First-principles data

* V2PdO6 (P-1): r2SCAN+U bulk modulus B 84 GPa
* Ga2Te3 (Cc), Sb_Te: the study of a defect (r2SCAN+rVV10, along one configuration coordinate) HR factor of the defect 17.8, room-temperature spectral width of the acceptor emission 0.28 eV
* TaAgRb2S4 (Fddd): r2SCAN+rVV10 ΔEf -1.2 eV/atom
* AlAu3Pd4 (I4/mmm): DFT (r2SCAN) mean atomic volume 16 Å³ per atom
* Pd4La3Ge4 (Immm), neutral V_Pd, in the palladium-rich limit: DFT (r2SCAN) E_f 1.7 eV
* TmZnAlGe2 (P3m1): DFT (r2SCAN) (remark: 4f levels left out) calculated E_gap 0.0 eV
* TiZn16Si7O32 (I-4): r2SCANh mass density 4.69 g/cm3, energy relative to competing phases 24 meV/atom
* chalcopyrite CdGeAs2 (I-42d), (110) surface: RPBE (remark: relaxed again to a volume 9% larger than its try's) O adsorption energy (RPBE) 0.81 eV, DFT-RPBE CO adsorption energy -0.03 eV, RPBE-calculated ΔE_ads(O) − ΔE_ads(CO) 0.84 eV
* InAgTe2 (P-4m2): r2SCAN+rVV10 bulk modulus B 45 GPa [observed: InAgTe2 (I-42d): bulk modulus 34.01 GPa (powder)]
* GeSiTe3 (P-31m): r2SCAN+rVV10 shear elastic modulus 13 GPa, Young's modulus E 34 GPa
* Sc2Se2O10Te (P21/c): r2SCAN+rVV10 shear elastic modulus 29 GPa, Young's modulus E 71 GPa
* In2Zr4N (I41/amd), face: (0 0 1), rich: In: DFT (r2SCAN) minimum surface energy among (001) terminations at the In-rich end of the chemical potential range 1.18 J/m², (001) work function (most stable termination, In-rich limit) 3.88 eV
* Al2CaO4 (P21/m): r2SCAN (on a learned potential's structures, which DFT didn't relax again where its forces were small, with any size correction from that potential's own relaxations) lowest energy barrier for long-range migration of interstitial H 0.558 eV
* SrCoP2O7 (P21/c): r2SCAN+U bulk modulus B 72 GPa
* Tb2SBr2 (R-3m): r2SCAN+D4 (remark: 4f moments left out) net magnetic moment μ 0.0 Bohr magnetons per atom
* Er5Pt3 (P63/mcm): DFT (r2SCAN) mean atomic volume 23 Å³ per atom
* TaNaO3 (Pnma): DFT (r2SCAN) mean atomic volume 13 Å³ per atom [observed: volume 11.74 Å³/atom (diffraction)]
* scheelite-type MoCaO4: DFT (r2SCAN) calculated E_gap 3.8 eV [observed: band gap 3.87 eV (powder, optical band gap)]
* Ag2GeSeS2 (Cmc21): DFT (r2SCAN) bulk modulus B 55 GPa
* chekhovichite (Bi2Te4O11): DFT (r2SCAN) mass density 6.90 g/cm3, energy relative to competing phases -6 meV/atom, cohesion energy 3.81 eV/atom [observed: Bi2Te4O11 (chekhovichite, P21): density 7.005 g/cm³ (from X-ray cell)]
* GaHg3Mg4 (P4/mmm): DFT (r2SCAN) ΔEf -0.2 eV/atom
* Bi7Se10 (R3), spin polarisation off: r2SCAN+rVV10 mean atomic volume 30 Å³ per atom
* CaSi4O9 (P-6c2): hybrid DFT (HSE06) calculated E_gap 6.2 eV
* RbCaAs (P4/nmm): r2SCAN+rVV10 minimum anti-site pair energy 2.50 eV